Calculations on KSrFe2O3F3 (Pmma) with r2SCAN+U yield a maximum magnetic moment on an individual atom of 3.80 μ_B, a magnetization of 0.00 T and an energy advantage of parallel spin alignment over the best alternative arrangement of -286 meV per magnetic atom.
With HSEsol, we obtain for SrMgZnN2 (P2_1/c) a magnetic moment per atom of 0.00 Bohr magnetons per atom.
Calculations on BaBe2As2 (P-3m1) with r2SCAN meta-GGA yield a calculated density of 4.90 g/cm³ and an E_coh of 3.74 eV per atom.
Calculations on La2LuNiO6 (P21/c) with r2SCAN meta-GGA yield a calculated density of 7.78 g/cm³, a formation energy ΔEcp relative to the most competing phases of 75 meV per atom and an E_coh of 6.45 eV per atom.
With r2SCAN+rVV10, we obtain for ScCrS3 (R-3) a computed bandgap of 0.87 eV.
With r2SCAN+rVV10, we obtain for TiSnS3 (Pnma) a calculated density of 4.06 g/cm³, a formation energy ΔEcp relative to the most competing phases of -1 meV per atom and an E_coh of 4.64 eV per atom.
With r2SCAN+rVV10, we obtain for InI (P4/nmm) a V/N of 36.5 Å^3/atom. When InI (Cmcm) is measured, the volume is 37.35 Å³/atom (diffraction).
Calculations on NbNi2 (Fd-3m) with r2SCAN meta-GGA yield a maximum magnetic moment on an individual atom of 0.55 μ_B, a magnetization of 0.43 T, a magnitude of the spin polarization at the Fermi level of 11 % and an energy advantage of parallel spin alignment over the best alternative arrangement of 34 meV per magnetic atom.
With r2SCAN+rVV10, we obtain for Ba3Ca3GaBi2F (Amm2) a calculated density of 5.08 g/cm³ and an E_coh of 3.60 eV per atom.
With r2SCAN+rVV10, we obtain for Cs2NaSbF6 (Fm-3m) a calculated density of 4.78 g/cm³, a formation energy ΔEcp relative to the most competing phases of 60 meV per atom and an E_coh of 3.93 eV per atom.
With DFT-LDA, we obtain for Ti6TlPbN (P4mm) a heat of formation of -0.58 eV per atom.
With DFT (PBE), we obtain for inverse perovskite Ba3PbO a heat of formation of -1.39 eV per atom.